[RPBE] Mn₂Cd₃Te₅ (R-3m), ferromagnetically ordered: calculated VBM–CBM gap = 0.00 eV
[PBE] Fe4Co3Pt (P4/mmm): magnetic moment = 2.06 Bohr magnetons per atom
[PW91] Co (Fm-3m): volume = 10.9 Å^3/atom; vs measured: volume 11.13 Å³/atom (291 K, diffraction)
[LDA] Sn₂Si₆C₇Ge (P3m1), +2.4% equibiaxial strain in (0001) (remark: doubtful): elastic strain energy = 15.88 meV/atom
[PBE] AgSr₂O₄ (I4/mmm), uniaxially strained by +1.5% along [100]: lattice parameter c = 12.43 Å, ρ_calc = 5.454 g/cm3, average distance from each atom to its closest neighbor = 2.157 Å, min. Sr–1NN distance = 2.416 Å, maximum distance from Sr to its first-shell neighbors = 2.932 Å, mean strain normal to the load axis = -0.254 %
[PBEsol] Co3NiSiPb (P3m1), -1% uniaxial strain along [0001]: electronic DOS in a window of about ±0.2 eV centered on the Fermi energy = 1.211 states/eV per atom, spin polarization near the Fermi level = -43.73 %, maximum local spin moment = 0.854 Bohr magnetons, elastic strain energy = 0.430 meV/atom, uniaxial stress (+ tensile, − compressive) = -0.673 GPa
[r2SCAN] CsAg2Fe2F7 (I4/mmm): maximum local spin moment = 3.680 Bohr magnetons
[MACE-MPA-0+D3(BJ) (machine-learned potential)] MgCdS2 (P3m1): volume = 23.8 Å^3/atom
[PBEsol] GaIn₃N₄ (Cm), -2.4% equibiaxial strain in (100): unit-cell parameter a = 12.77 Å, cell length b = 3.360 Å, lattice parameter c = 5.837 Å, ρ_calc = 6.995 g/cm3, average distance from each atom to its closest neighbor = 2.030 Å, min. Ga–1NN distance = 1.950 Å
[PBEsol] Co₂RuSi₆ (Immm): ΔHf = -0.49 eV atom⁻¹
[PBE] BiPb₂YO₆ (Fm-3m): ρ_calc = 8.478 g/cm3, average distance from each atom to its closest neighbor = 2.293 Å, unit-cell parameter a = 8.587 Å, mean distance d_avg of the 6 nearest atoms from the Y site = 2.200 Å
[r2SCAN] WC-type vanadium monocarbide, +2% equibiaxial strain in (0001): electronic DOS in a window of about ±0.2 eV centered on the Fermi energy = 0.359 states/eV per atom, average band velocity magnitude at EF = 3.563 10⁵ m/s, spin polarization near the Fermi level = 15.23 %, maximum local spin moment = 0.811 Bohr magnetons, elastic strain energy = 13.29 meV/atom, mean in-plane stress σ∥ (positive = tensile) = 11.04 GPa
[PBEsol] AgCo (Pm-3m): ΔHf = 0.57 eV atom⁻¹
[PBEsol] ZnHgCdSe₃ (Imm2), uniaxially strained by -2.25% along [100] (remark: doubtful: the gap is so narrow that the bands may be crossed or inverted): calculated VBM–CBM gap = 0.03 eV
[LDA] TiNbCo4Al2 (Pmm2), +2% uniaxial strain along [001]: calculated VBM–CBM gap = 0.00 eV
[PET-OMat-S (machine-learned potential)] CuCrAsI (R3m): volume = 22.7 Å^3/atom
[PBE] Al₂Hf₅C₃ (R-3m), +1.5% equibiaxial strain in (0001): volume = 16.3 Å^3/atom
[PBE] LiBeBi (P63/mmc): bulk modulus B0 = 34 GPa
[PBEsol] CaF2-type nickel disilicide, at 4.5 gigapascals: volume = 12.8 Å^3/atom; vs measured: NiSi2 (Fm-3m) at ambient pressure: volume 13.17 Å³/atom (diffraction)
[PBE] D03 GaFe₃, same cell size and shape as Fe₃Al: electronic DOS in a window of about ±0.2 eV centered on the Fermi energy = 0.909 states/eV per atom, average band velocity magnitude at EF = 2.536 10⁵ m/s, spin polarization near the Fermi level = -44.61 %, Voigt–Reuss–Hill shear modulus = 43.77 GPa, E_VRH = 120.9 GPa, elastic stiffness coefficient c11 = 173.0 GPa
[PBE+D3(BJ)] WMo3S6Se2 (P-6m2): unit-cell parameter a = 3.180 Å, lattice parameter c = 24.47 Å, ρ_calc = 6.368 g/cm3, average distance from each atom to its closest neighbor = 2.434 Å, min. S–1NN distance = 2.406 Å, maximum distance from S to its first-shell neighbors = 2.407 Å
[PBEsol] Pb₂Cs₂Cl₃Br₃ (P-4m2): ΔHf = -1.47 eV atom⁻¹
[GFN1-xTB (tight binding)] gallium(III) nitride: Voigt–Reuss–Hill shear modulus = 52.91 GPa, E_VRH = 134.4 GPa, elastic stiffness coefficient c11 = 175.4 GPa, elastic stiffness coefficient c12 = 64.33 GPa, elastic stiffness coefficient c13 = 49.37 GPa, elastic stiffness coefficient c33 = 201.2 GPa; vs measured: shear modulus 121 GPa (wurtzite, single crystal, indentation), Young's modulus 308 GPa (single crystal), C11 390 GPa (wurtzite, single crystal, bulk), C12 145 GPa (wurtzite), C13 106 GPa (wurtzite), C33 381 GPa (wurtzite, single crystal, GaN substrate)
[PBE] Ti₂N₂O (Cmc2₁): ρ_calc = 2.780 g/cm3, average distance from each atom to its closest neighbor = 1.859 Å, unit-cell parameter a = 10.09 Å, cell length b = 6.052 Å, lattice parameter c = 5.466 Å, mean distance d_avg of the 4 nearest atoms from the Ti site = 1.895 Å